First-principles data

Formula	Space group	System	Theory	Remark	Result	experimental value
hydrophilite (calcium dichloride)	-	-	DFT (r2SCAN)	-	electron band mass 0.91 m_e	-
MoSeTe	-	two-dimensional structure, parallel bilayer, Te-on-Mo stacking	PBE+D3(BJ)	-	theoretical minimum vertical band gap 0.762 eV	-
HfSTe	-	two-dimensional structure	PBE+D3(BJ)	-	formation enthalpy -1.13 eV/atom	-
AlGaP2	P-4m2	4 + 4 superlattice	DFT-PBEsol	-	orientationally averaged effective hole mass (harmonic average) 0.308 m_e	-
ZrNbN2	C2/m	-	DFT (r2SCAN)	-	formation enthalpy -1.62 eV/atom	-
BiSbTe3	-	two-dimensional structure, bilayer, one layer rotated by 180°, Te over deeper-lying Te	DFT (LDA)	doubtful	ionization potential 5.03 eV	-
GaIn2AsPSb	Pm	m/n superlattice, m = 1, n = 1	PET-OMat-S (machine-learned potential)	-	incompressibility 47 GPa	-
B4N2AsP	R3m	m/n superlattice, m = 1, n = 1	DFT-PBE	-	density of electronic states g(E) within roughly 0.4 eV on either side of the Fermi level 0.055 states/eV per atom	-
FeRuCo2Ni2	Pm	1 + 1 superlattice	DFT (r2SCAN)	doubtful: it includes the strain energy of another functional's geometry	formation enthalpy 0.10 eV/atom	-
LuSbN2F2	P-4m2	-	DFT-PBEsol	-	theoretical E_gap 0.26 eV	-
NiCoFe	P3m1	-	DFT (r2SCAN)	-	magnetic moment per atom 1.78 μB per atom	Fe0.333Co0.333Ni0.333 (alloy, Fm-3m): saturation moment per atom = 1.702 μB (5 K, SQUID magnetometry)
HfZrTi2Si4	Pm	1 + 1 superlattice	DFT (r2SCAN)	-	volume per atom 16.1 Å³ per atom	-
cubic strontium titanium trioxide	-	-	DFT-PBE	-	theoretical E_gap 1.89 eV	band gap = 3.2 eV (cubic perovskite)
NbNI	-	two-dimensional structure	rev-vdW-DF2	doubtful: it includes the strain energy of another functional's geometry	formation enthalpy -0.43 eV/atom	-
HCdOCl	P6_3mc	-	DFT (r2SCAN)	-	formation enthalpy -1.28 eV/atom	formation enthalpy = -119 kcal/mol (298 K)
Zn2HgCdTe4	P3m1	m/n superlattice, m = 1, n = 1	DFT-PBE	-	electron band mass 0.05 m_e	-